Computed values

- CaMgTi2P4 (P4/mmm): PBE mean atomic volume 18.0 Å³/atom
- ordered W0.5Mo0.5S2 (R3m), +0.75% biaxial strain in the (0001) plane: GFN1-xTB (tight binding) (remark: doubtful: it relaxed to a cell whose proportions differ from the given one's by over 8%) mean atomic volume 17.4 Å³/atom
- ordered Si0.5Sn0.5 (P6_3mc): GFN1-xTB (tight binding) energy relative to the R-3m phase 136.9 meV/atom
- KLiNb2O6 (R32): MACE-MPA-0 (machine-learned potential) lowest optical phonon frequency at Γ (imaginary shown as negative) -222.0 1/cm
- ordered InSe0.5S0.5, isolated sheet, +1.2% biaxial strain in its plane: r2SCAN (remark: doubtful) electron affinity (EA) 4.56 eV
- ordered Sn0.1Si0.4Ge0.5 (Cm), +1.6% uniaxial strain along [001]: PBEsol (remark: doubtful: the gap is so narrow that the bands may be inverted) conduction-band effective mass 0.27 m0
- MgSiN2 (P3m1): GW (G0W0 from LDA) theoretical minimum direct energy gap 2.930 eV [lab value: MgSiN2 (Pna21): smallest direct gap = 6.35 eV (film, optical transmittance)]
- SrAlSn (P-6m2): PET-OMat-S (machine-learned potential) elastic stiffness constant C44 21.75 GPa, νH 0.235, longitudinal sound velocity vl (polycrystalline) 4.247 km s⁻¹, isotropic aggregate VS 2.500 km s⁻¹, Debye temperature from elastic wave velocities 265.9 K